crystal & space group & system & experiment & theory & remark & result \\
\hline
FeAlGe & I4mm, #107 & - & - & SevenNet-0 (machine-learned potential) & - & bulk modulus 156 GPa \\
Nb₂Ni₃Si₄ & P3̄m1, #164 & - & - & r²SCAN & - & D_calc 6.118 g/cm3; mean NN distance 2.315 Å; unit-cell parameter a 3.812 Å; unit-cell edge length c 10.23 Å; mean bond length between the Nb site and its 3 nearest neighbours 2.478 Å \\
CrGeAl2 & I4/mmm & at 15 GPa & - & r²SCAN & - & DOS near EF (about ±0.4 eV) 0.397 states/eV per atom; largest on-site spin moment 2.265 μ_B \\
GaBr2I & C2/m & - & - & rev-vdW-DF2 & - & electron effective mass m* 0.46 m_e \\
L10 iron palladium & - & - & ordered moment = 3.01 μB (for Fe, extrapolated from room temperature to 0 K, by neutron diffraction) & vdW-DF-cx & - & DOS near EF (about ±0.2 eV) 0.647 states/eV per atom; Fermi-surface average of vF 4.588 10⁵ m/s; spin polarisation of the electronic states near the Fermi level -58.75 %; largest on-site spin moment 2.854 μ_B; total energy with respect to the CsCl structure type -137.2 meV atom⁻¹ \\
Nb₂Cr₃Mo & R3̄m, #166 & - & - & GGA-PBEsol & - & DOS near EF (about ±0.2 eV) 1.218 states/eV per atom \\
platinum monosulfide & F4̄3m, #216 & - & PtS (tetragonal, B17, P42/mmc): optical gap = 0.8 eV (polycrystal) & HSE06 & - & calculated E_gap 0.0 eV \\
Cu₂WO₅ & C2/m, #12 & - & - & HSE06 & doubtful & largest on-site spin moment 0.737 μ_B \\
NaAg₂AlF₆ & Fm3̄m, #225 & - & - & r²SCAN & - & calculated Eg^dir 3.107 eV \\
La₂AgAs₂O & C2/m, #12 & - & - & r²SCAN & - & average volume per atom 22 Å3/atom \\
Ni₂CoSn & F4̄3m, #216 & - & - & SevenNet-0 (machine-learned potential) & - & lowest zone-centre optic mode frequency (negative when imaginary) 128.9 cm-1 \\
Sr2Pt4AgBi3 & P-4m2 & - & - & PET-MAD-S 1.6 (machine-learned potential) & doubtful: it relaxed to a cell whose proportions differ from the given one's by over 8% & formation enthalpy -0.5 eV per atom \\
Co₃PdPt₂ & Amm2, #38 & - & - & HISS & - & calculated E_gap 0.0 eV \\
Te3As4 & R-3m & - & - & HSE06+D3(BJ) & doubtful: the average over energy may be far from the value at the Fermi level itself, and can even change the other way & DOS near EF (about ±0.2 eV) 0.098 states/eV per atom \\
SnPb5Se3TeS2 & Cm & - & - & HSE06 & doubtful: it includes the strain energy of another functional's geometry & formation enthalpy -0.5 eV per atom \\
NbWGe2Si2 & C2/m & +0.8% biaxial strain in the (001) plane & - & LDA & - & DOS near EF (about ±0.2 eV) 0.260 states/eV per atom; strain energy per atom 2.248 meV atom⁻¹; average in-plane stress (σxx + σyy)/2 (tensile > 0) 3.210 GPa \\
KLaSn2O6 & P4/mmm & +1.2% uniaxial strain along [100] & - & SCAN & - & average volume per atom 13 Å3/atom \\
K2ZrTaS6 & Fm-3m & - & - & rSCAN & - & DOS near EF (about ±0.2 eV) 0.365 states/eV per atom \\
C₁₀H₁₆N₂Se₂ & P1̄, #2 & pressure: 1 GPa & - & LDA & - & orientationally averaged effective hole mass (harmonic average) 1.784 m_e \\
ordered Ga₀.₈Al₀.₂Sb & Cm, #8 & +0.75% uniaxial deformation along [0001] & - & GGA-PBEsol & doubtful: it relaxed to a cell whose proportions differ from the given one's by over 8% & average volume per atom 29 Å3/atom \\
Ti₂Co₃Ni₂Al₃ & P4mm, #99 & pressure: 4 GPa & - & r²SCAN & doubtful: the cells may be in different spin or electronic states, so their differences needn't come from the stated change & magnetic moment per atom 0.2 Bohr magnetons per atom \\
HfSn₂PtS₈ & P3m1, #156 & +3.6% biaxial (0001) strain at constant perpendicular cell length & - & evGW0@PBEsol & - & calculated Eg^dir 2.170 eV; median optical transition energy E_med 5.354 eV \\
Tl₂ZnF₄ & I4/mmm, #139 & under biaxial strain of -2% in the (001) plane & - & GLLB-SC & - & calculated E_gap 6.4 eV \\
C₅RuSe₅ & C2/c, #15 & - & - & GW (G0W0 from r2SCAN) & - & calculated E_gap 2.2 eV \\